Calculated properties

Experiment gives GeTe (Fm-3m) a volume of 27.27 Å³/atom (diffraction). According to rev-vdW-DF2, β-GeTe has a volume per atom of 26.8 Å^3/atom.

According to r2SCAN meta-GGA, O6PbSrTi2 (Fm-3m) (-2% strain applied along the [001] axis) has a strain energy of 4.568 meV per atom and a uniaxial normal stress (compression negative) of -5.990 GPa.

According to DFT (PBE), C2HfN3Zr4 (R-3m) (+2.4% strain applied along the [0001] axis) has a strain averaged over the two transverse directions of -0.526 %.

According to PBE+D3(BJ), CuH2KO2 (C2) has a formation energy per atom of -0.97 eV/atom.

According to MACE-MPA-0 (machine-learned potential), NbRh4Ti (F-43m) has a lowest zone-centre optic mode frequency (negative when imaginary) of -71.42 cm^-1.

According to PBE+D3(BJ), BiSbSeTe2 (R3m) has a C44 of 31.69 GPa.

According to r2SCAN meta-GGA, Hf3O8V (P-4m2) (at p = 6 GPa) has an a-axis lattice constant of 3.485 angstrom, a c of 10.12 angstrom, a ρ of 9.655 g/cm3, an avg. NN distance r_NN of 2.011 angstrom and a mean V-site bond distance (CN = 4) of 1.970 angstrom.

At the r²SCAN+rVV10 level, N3TaTiW (Pm) (remark: doubtful: it includes the strain energy of another functional's geometry) shows a formation energy per atom of -1.32 eV/atom.

According to MACE-MPA-0 (machine-learned potential), HfNNbO3 (P2_1) has a Voigt–Reuss–Hill shear modulus of 79.93 GPa, an E_Hill of 207.5 GPa, a ν_H of 0.298, a polycrystalline longitudinal sound velocity of 5.906 km s⁻¹, a transverse wave speed c_T in a polycrystalline solid of 3.169 km s⁻¹ and an elastic-constant Debye temperature T_D of 465.5 K.

At the DFT (PBEsol) level, As4Li7V (C2/c) shows a volume per atom of 17.7 Å^3/atom.

At the r2SCAN meta-GGA level, GeO6Si2 (C222) shows a calculated lowest direct band-gap energy E_dir of 5.312 eV.

Measurements on Fe2Ti (P63/mmc) find an ordered moment of 1.4 μB (for Fe, the largest, on the 6h site, at 4 K). At the WC level, C14 Laves phase Fe2Ti (+3% strain applied along the [11-20] axis) shows a density of states N(E) averaged over approximately E_F ± 0.4 eV of 1.294 states/eV per atom, a spin polarization ratio near the Fermi energy of -10.36 % and a highest spin magnetic moment among all atomic sites of 1.077 μ_B.

According to DFT-LDA, Cu3OS5Zn3 (P3m1) (at p = 1 GPa) has a density of states N(E) averaged over approximately E_F ± 0.4 eV of 0.231 states/eV per atom.

At the BLYP level, Mg2OS (P4/mmm) (+0.5% isotropic strain within the (001) plane) shows a strain energy of 0.422 meV per atom and a ⟨σ_∥⟩ (tension positive) of 0.918 GPa.

According to DFT (PBE), SiGeO4 (P21) (-1.5% biaxial strain in the (001) plane) has a strain energy of 1.095 meV per atom and a ⟨σ_∥⟩ (tension positive) of -0.640 GPa.

According to r2SCAN meta-GGA, MgTiS3 (P1) (+2.25% shear strain between [100] and [010]) has an avg. NN distance r_NN of 2.370 angstrom, a shortest Mg–neighbor distance in the first coordination shell of 2.450 angstrom and a longest center-to-vertex distance in the Mg coordination polyhedron of 2.691 angstrom.

According to PBE+D3(BJ), TaCl2Br2 (Cm) (at 3 GPa) has an a-axis lattice constant of 11.52 angstrom, a b lattice parameter of 6.828 angstrom, a c of 8.153 angstrom, a ρ of 5.754 g/cm3, an avg. NN distance r_NN of 2.426 angstrom and a mean Ta-site bond distance (CN = 6) of 2.480 angstrom.

According to RPBE, PdCoSi2 (Pmc21) has a density of states N(E) averaged over approximately E_F ± 0.2 eV of 0.295 states/eV per atom.

Experiment gives MoN (phase not stated) a formation enthalpy of -70 kJ/mol. At the rSCAN level, delta1-MoN (remark: doubtful: it includes the strain energy of another functional's geometry) shows a formation energy per atom of -0.44 eV/atom.

At the DFT (PBEsol) level, TaSiC2 (P63mc) (+1.5% biaxial strain in the (0001) plane) shows a density of states N(E) averaged over approximately E_F ± 0.2 eV of 0.344 states/eV per atom, a strain energy of 6.418 meV per atom and a ⟨σ_∥⟩ (tension positive) of 6.160 GPa.

At the DFT (PBE) level, Nb3Al5 (Pmmm) shows a density of states N(E) averaged over approximately E_F ± 0.2 eV of 0.518 states/eV per atom.

According to HSE06 hybrid DFT, B4 MgS has a calculated lowest direct band-gap energy E_dir of 4.548 eV.

According to DFT (PBE), NbTaN2 (P-3m1) has a volume per atom of 10.9 Å^3/atom.

According to DFT (PBEsol), AgCrSeTe (R3m) (at 8 GPa) has a magnetization M of 0.75 Bohr magnetons per atom.